| Compound | Space group | System | Method | Remark | Result | experimental value |
|---|---|---|---|---|---|---|
| SrSn4Se5 | Immm | -3% uniaxial strain along [010], other dimensions held | PET-OMAD-S (machine-learned potential) | - | lowest optical phonon frequency at Γ (imaginary shown as negative) 39.96 1/cm | - |
| Cu3Pt | Pm-3m | - | r²SCAN | - | stiffness matrix element C44 84.27 GPa; polycrystalline Poisson's ratio ν (Hill average) 0.357; polycrystalline P-wave velocity 4.591 km s⁻¹; polycrystalline shear wave velocity 2.166 km s⁻¹; Debye temperature from elastic constants 312.3 K | - |
| D022 Al₃Nb | - | - | PBEsol+DMFT | - | largest paramagnetic-state d-shell local moment at long times 0.051 μB; largest equal-time local magnetic moment of any d shell 1.700 μB; quasiparticle mass renormalisation 1.087 | - |
| BaCd₂Sb (barium cadmium antimonide) | P4mm, tetragonal | - | GGA-PBEsol | - | density of states within about 0.2 eV of the Fermi energy 0.494 states/eV per atom; mean Fermi velocity ⟨v_F⟩ 4.489 10⁵ m/s; arithmetic mean of the Voigt and Reuss shear moduli 6.45 GPa; VRH Young's modulus 18.20 GPa; stiffness matrix element C11 65.35 GPa; stiffness matrix element C12 19.37 GPa | - |
| Ga₄BP₅ | R3m, rhombohedral | - | HSE | - | calculated band gap 1.42 eV | - |
| Cs₄ZnSb₂ (cesium zinc antimonide) | R3̄m, rhombohedral | - | HSE | - | formation energy -0.51 eV/atom | - |
| intermetallic Ta₄Ti₃ | P6/mmm, hexagonal | - | SCAN+rVV10 | - | volume per atom 17.2 Å³/atom | - |
| intermetallic Ti₆Zn₄AlCd | C2/m, monoclinic | - | HSE | - | density of states within about 0.4 eV of the Fermi energy 0.404 states/eV per atom; spin polarization near E_F 12.06 %; highest spin moment of any atom 0.912 μB | - |
| Al₄NAs₃ | Amm2, orthorhombic | +3% biaxial strain in the (010) plane, other dimensions held | r²SCAN | - | average nearest-neighbor distance 2.220 Å; minimum first-shell coordination distance d_min of As 2.378 Å; maximum distance from As to its first-shell neighbors 2.527 Å | - |
| Ge₃Se₂Te | C2/c, monoclinic | - | r²SCAN | - | volume per atom 23.9 Å³/atom | - |
| c-BN | - | +1.2% uniaxial strain along [001] | PET-OMAD-S (machine-learned potential) | - | volume per atom 5.9 Å³/atom | unstrained BN (F-43m): volume 5.91 Å³/atom (diffraction) |
| Ti₆BSi₂ | P6̄2m, hexagonal | - | HSE | doubtful: it includes the strain energy of another functional's geometry | formation energy -0.74 eV/atom | - |
| In₂STe₂ | Imm2, orthorhombic | - | HISS | - | volume per atom 33.5 Å³/atom | - |
| intermetallic Y₆Pt₃AlGa₂ | C2, monoclinic | - | r²SCAN | - | volume per atom 23.0 Å³/atom | - |
| KRbLi₂I₄ (potassium rubidium lithium iodide) | Amm2, orthorhombic | - | DFT-LDA | - | formation energy -1.70 eV/atom | - |
| Os₂S₅ (osmium sulfide) | C2/m, monoclinic | - | GGA-PBEsol | doubtful | density of states within about 0.2 eV of the Fermi energy 0.348 states/eV per atom | - |
| PbGeSi2O8 | Immm | - | GGA-PBEsol | - | directionally averaged hole effective mass (harmonic mean) 1.409 m0; arithmetic mean of the Voigt and Reuss shear moduli 109.7 GPa; VRH Young's modulus 283.1 GPa; polycrystalline Poisson's ratio ν (Hill average) 0.290; polycrystalline P-wave velocity 7.500 km s⁻¹ | - |
| ReTiSSe₃ | P3m1, trigonal | - | SCAN | - | calculated band gap 0.00 eV | - |
| Fe₂YGeSi | I4mm, tetragonal | - | PET-OMat-S (machine-learned potential) | - | volume per atom 15.5 Å³/atom | - |
| cristobalite-type GeO₂ | P4₁2₁2, tetragonal | +3% biaxial strain in the (110) plane | DFT-LDA | - | energy difference ΔE with respect to the unstrained lattice 3.272 meV atom⁻¹; mean in-plane stress (negative in compression) 1.255 GPa | - |
| La₂S₃ (lanthanum sulfide) | Fddd, orthorhombic | - | r²SCAN | without LO-TO splitting | maximum zone-center phonon frequency (no LO-TO splitting) 289 1/cm | - |
| ScInAu₂Se₃S | P1, triclinic | - | r²SCAN+SOC | doubtful | directionally averaged hole effective mass (harmonic mean) 0.879 m0 | - |
| intermetallic ZrIrCu | Cmcm, orthorhombic | - | TM | - | formation energy -0.54 eV/atom | - |
| CuNb2Sb3 | P-4m2 | -0.75% uniaxial strain along [001] | HSE | without LO-TO splitting | maximum zone-center phonon frequency (no LO-TO splitting) 235 1/cm | - |
| Ba₄MgS₅ (barium magnesium sulfide) | R3̄m, rhombohedral | - | GGA-PBEsol | - | lowest optical phonon frequency at Γ (imaginary shown as negative) 45.44 1/cm; mean clamped-ion dielectric constant 5.368; zero-frequency electronic refractive index (directional average) 2.317; optical anisotropy Δn (n_e − n_o) 0.006 | - |
| SrSiAs₂ | I4̄2d, tetragonal | - | TM | - | volume per atom 24.6 Å³/atom | - |
| Cs2AgSb | Cmcm | - | DFT-LDA | - | volume per atom 38.5 Å³/atom | - |
| LiGeP | P3m1 | - | r²SCAN-L | - | formation energy -0.33 eV/atom | - |
| CdAgCuGeS₂Te₂ | C2, monoclinic | - | mBJ | - | conduction-band effective mass 0.15 m0 | - |
| LiVI3 | P63/mmc | - | B3LYP | not the ground state | calculated band gap 3.02 eV | - |
| intermetallic Rh₂In₂Sn | P3̄m1, trigonal | +3% biaxial strain in the (0001) plane | HSEsol | - | volume per atom 19.2 Å³/atom | - |
| Sn₂GeSSe₅ | P3m1, trigonal | - | r²SCAN+rVV10 | without LO-TO splitting | maximum zone-center phonon frequency (no LO-TO splitting) 326 1/cm | - |